DFT results

Within r²SCAN, a C_i⁰ center in SrCrNiP2 (I-4m2) (25-atom supercell) is found to have a density of states within about 0.4 eV of the Fermi level of 0.571 states/eV per atom.
Within r²SCAN, a V_Rh⁰ center in YSc2RhAl3Si2 (Amm2) (36-atom supercell) is found to have a mean outward shift of the defect site's first shell of neighbours of -0.019 Å and a largest shift of a host atom of 0.186 Å.
Within r²SCAN, N substituting for C in Ti3AlC (Cmcm) (1 in 6) is found to have a substitution energy of -2.0 eV.
Within LC-ωPBE, ZnHgV2O7 (C2) is found to have an onset of strong absorption (10 per μm) of 9.117 eV, a reflectance at 589 nm of 8.020 %, a refractive index at 589 nm of 1.790, an extinction coefficient at 589 nm of 0.000, a refractive index at 193 nm of 1.964 and an extinction coefficient at 193 nm of 0.000.
Within HISS, Pd2PtCu2 (Pm) is found to have a computed band gap of 0.0 eV.
Within r²SCAN, a (110)-oriented surface of MnFePtNi3 (P4mm) (7.4 Å thick film) is found to have a work function of 4.6 eV.
Hf substituting for Zr in Zr2Ni2GeSb (Fdd2) (1 in 8) was studied in HSE06, where its substitution energy equals 0.3 eV.
Nb3Se (Pm-3n) was studied in rSCAN (remark: doubtful: it includes the strain energy of another functional's geometry), where its energy of formation equals -0.2 eV per atom.
Within BEEF-vdW, a (10-10)-oriented surface of Cu11Al (P-62m) (11.4 Å thick film) (remark: doubtful) is found to have a density of states within about 0.2 eV of the Fermi level of 0.353 states/eV per atom.
Within r²SCAN, Cl substituting for S in HgZn3S4 (P-43m) (25% Cl) is found to have a lattice constant a of 5.673 Å, a mean distance from the doped site to its 4 nearest neighbours of 2.779 Å and a change in volume per atom of 8.061 %.
Within GGA-PBEsol, a (001)-oriented surface of Li2Cu2TiS4 (I-42m) (16.8 Å thick film) is found to have an electron affinity of 2.1 eV.
Within PET-OMat-S (machine-learned potential), a neutral Ti vacancy in Ti2MoRh9 (P4/mmm) (48-atom cell, from the pure elements) is found to have a defect formation energy of 4.3 eV.
Within HSE06, the (001) surface of CoSe2 (C2/m) (8.0 Å film) is found to have a work function of 5.2 eV.
Within HSE06@PBE, a sheet of Sn2Se3S is found to have an ionization potential of 6.6 eV.
HfPtAl (P-62c) was studied in r²SCAN, where its lattice constant a equals 7.100 Å and its lattice constant c equals 7.162 Å. In experiments on it, a = 7.092, c = 7.115 Å (polycrystal, X-ray powder diffraction).
Within HISS, a V_Mg⁰ center (site 2 of 5) in CaMg14Hf (P4/mmm) (32-atom supercell) is found to have a density of states within about 0.4 eV of the Fermi level of 0.466 states/eV per atom.